Simulation summary

RhPt4 in R-3m, (10-11) surface, 7.1 Å film
functional: LDA
remark: doubtful: it includes the strain energy of another functional's geometry
surface energy: 2.73 J/m2

monoclinic TiS2 (titanium disulfide) in C2/m, two-dimensional structure, 4 layers
functional: LDA
calculated band gap E_g: 0.00 eV
measured: TiS2 (P-3m1): band gap 1.0 eV (film, 1 layer, ARPES)

TiAu9 in C2/m
functional: HSEsol
average DOS within approximately ±0.2 eV of the Fermi level: 0.338 states/eV per atom

Ca2NI in P63/mmc, neutral N vacancy, 32-atom cell
functional: r2SCAN+D3(BJ)
remark: doubtful: the moment doesn't fit the electron count, so bands are partly filled on this k-mesh
total magnetic moment per cell: 0.567 μ_B
maximum local spin moment: 0.022 μ_B

triclinic Ba2CrMnO14P4 in P1
functional: r²SCAN
calculated band gap E_g: 1.68 eV

SrTiN2 in P4/nmm, (100) surface, 5.8 Å film
functional: r²SCAN
surface energy: 1.43 J/m2

tetragonal ordered AlP0.4Sb0.6 in I-4m2, Al_Sb (q = 0) center (site 2 of 2), 50-atom cell
functional: v2-sregTM
total magnetic moment per cell: 2 μ_B
maximum local spin moment: 0.146 μ_B

monoclinic Al8Mn4Sc in C2/m, Tl_Al center (12-fold site), 1 in 16
functional: optB86b-vdW
remark: doubtful: it includes the strain energy of another functional's geometry
ΔE_sub: 2.30 eV

rhombohedral Pd2Sc2Sn in R-3m, (0001) slab, 9.8 Å film
functional: r²SCAN
E_vac − E_F: 3.04 eV

monoclinic La4Pd3PtSi4 in C2
functional: MACE-MPA-0 (machine-learned potential)
K_0: 78 GPa

triclinic Al2As3In in P1, Al_In (q = 0) center (site 2 of 2), 24-atom cell, from the pure elements
functional: TPSS
remark: doubtful: it includes the strain energy of another functional's geometry
formation energy: -0.74 eV

rhombohedral ordered Cd0.25Hg0.75Te in R3m, (11-20) slab, 6.9 Å film
functional: HSE
EA: 3.84 eV

tetragonal C2HfNTi2 in I4mm, (110) slab, 4.4 Å film
functional: MS-PBEl
average DOS within approximately ±0.2 eV of the Fermi level: 0.281 states/eV per atom

rhombohedral AgBPdPt in R3m
functional: BLYP
average DOS within approximately ±0.2 eV of the Fermi level: 0.222 states/eV per atom
average v_F: 7.451 10⁵ m/s

SrCo2GeP in I4mm, neutral Co interstitial, 25-atom cell
functional: SG4
average DOS within approximately ±0.4 eV of the Fermi level: 0.637 states/eV per atom

tetragonal Bi2CaO2Sr4 in P4/mmm
functional: r²SCAN
Debye temperature derived from elastic moduli: 248.8 K